Q: What does HSE03 give for orthorhombic Pb2ZrHfO6 (Amm2)?
A: The calculated smallest direct gap is 3.745 eV.

Q: What does DFT (PBEsol) give for rhombohedral SnGeTe2 (R-3m) (+1% biaxial strain parallel to (11-20)) (remark: doubtful: the gap is so narrow that the bands may be crossed or inverted)?
A: The calculated band gap is 0.0 eV.

Task: estimate the r2SCAN meta-GGA result for triclinic In2Al2As3P (P1).
Answer: volume 25 Å³/atom

Task: estimate the DFT (PBE) result for hexagonal LaSb2As3 (P-6m2) (+1.5% biaxial strain parallel to (10-10)) (remark: doubtful).
Answer: density of states within about 0.2 eV of the Fermi level 0.337 states/eV per atom

Task: estimate the DFT (PBEsol) result for HfSi (Cmmm).
Answer: lowest optical phonon at the zone centre (negative if imaginary) 96.66 cm⁻¹

Q: What does r2SCAN+SOC give for tetragonal Ba2ZrTiO6 (P4/mmm) (remark: doubtful: the result may have an error that comes from the set-up or the analysis)?
A: The mean electron mass is 0.69 m_e.

Q: What does MACE-MPA-0 (machine-learned potential) give for tetragonal RbCdScN2 (P-4m2)?
A: The energy of formation is -0.4 eV/atom.

Task: estimate the DFT (PBE) result for orthorhombic Ti3NiSi4 (Pmm2) (P = 4 GPa).
Answer: longest distance from Ti to its first shell of neighbours 2.965 Å and change in volume -3.003 %

In experiments on Ag3Sb (Pmm2) at ambient pressure, the volume is 18.69 Å³/atom (diffraction).
Q: What does DFT (PBEsol) give for Ag3Sb (Pm-3m) (at 5 GPa)?
A: The volume is 18 Å³/atom.

Task: estimate the PBE+D3(BJ) result for monoclinic BiSc3SeTe5 (Cm).
Answer: volume 28 Å³/atom

Task: estimate the DFT (PBE) result for rhombohedral Zn2ZrTiO6 (R-3) (ordering with R-3 symmetry, 0% of pairs unlike).
Answer: volume 11 Å³/atom

Q: What does PBEsol+U give for Ba2TiHfO6 (Fm-3m)?
A: The volume is 14 Å³/atom.

In the lab, As2S3 (phase not stated) shows a smallest direct gap of 2.9 eV (single crystal, optical absorption and reflectivity).
Q: What does PBE+rVV10L give for monoclinic As2S3 (C2/m)?
A: The calculated smallest direct gap is 1.008 eV.

Task: estimate the DFT (PBEsol) result for TaW2 (Fmmm) (-1% uniaxial strain along [100]).
Answer: longest distance from Ta to its first shell of neighbours 2.778 Å and mean transverse strain 0.308 %

Task: estimate the PET-MAD-S 1.6 (machine-learned potential) result for tetragonal CSi9 (I-4).
Answer: volume 18 Å³/atom

As measured, Si3N4 (P63/m) has a bulk modulus of 270 GPa (equation of state).
Task: estimate the PET-OMat-S (machine-learned potential) result for beta-Si3N4 (P63/m) (started as P63).
Answer: bulk modulus 231 GPa

Task: estimate the SevenNet-0 (machine-learned potential) result for trigonal Au5Ag6Al3 (P3m1) (remark: without LO-TO splitting).
Answer: top optical phonon 322 cm-1

Q: What does PET-OMat-S (machine-learned potential) give for PtPd3CuAl3 (P4mm)?
A: The volume is 14 Å³/atom.

Q: What does revPBE give for chalcopyrite MgSiN2 (I-42d) (-1% [001] uniaxial strain) (remark: doubtful: the differences between the cells may be largely numerical noise or rounding)?
A: The hole mass (harmonic mean over directions) is 1.436 m_e.

Q: What does PBE+D3(BJ) give for rhombohedral NbReS2Se2 (R3m) (+2% biaxial strain parallel to (0001))?
A: The volume is 19 Å³/atom.

Q: What does DFT (PBE) give for orthorhombic Hf2SnSe6 (Immm) (P = 4 GPa)?
A: The density of states within about 0.2 eV of the Fermi level is 0.401 states/eV per atom.

Task: estimate the r2SCAN meta-GGA result for an atomically thin sheet of NbSSe (biaxially strained in plane by -1%).
Answer: density of states within about 0.2 eV of the Fermi level 0.892 states/eV per atom

Q: What does r2SCAN meta-GGA give for monoclinic Li5NbO5 (C2/m) (remark: doubtful)?
A: The hole mass (harmonic mean over directions) is 1.827 m_e.

Experimentally, CsCdBr3 (Pm-3m) has a volume of 30.28 Å³/atom (diffraction).
Task: estimate the DFT (PBE) result for cubic CsCdBr3.
Answer: volume 35 Å³/atom